Computed values

TiTa2NbCo8 (R3m, No. 160) by DFT-PBEsol → V/N 12.1 Å3/atom
Si3C (P3m1) by DFT (r2SCAN) → V/N 15.0 Å3/atom
Pt3NiAl4 (R3, No. 146) by EAM (force field) → V/N 14.8 Å3/atom
rhombohedral caesium germanium iodide by PBEsol+D3 (remark: doubtful: this method may have relaxed the cell to another structure than the given one) → V/N 39.7 Å3/atom; vs expt.: volume 42.79 Å³/atom (293 K, diffraction)
Ru11Rh (Amm2), +2.4% biaxial strain in the (010) plane by r2SCAN+D3(BJ) → V/N 13.8 Å3/atom
In2PAs (P-4m2, No. 115), +0.75% uniaxial deformation along [001] by DFT-PBEsol → V/N 26.8 Å3/atom
SrAl2SnO6 (I-42m, No. 121) by rigid-ion Morse (force field) → V/N 10.4 Å3/atom
W6RhPt (P4/mmm) by DFT-PBEsol → V/N 15.3 Å3/atom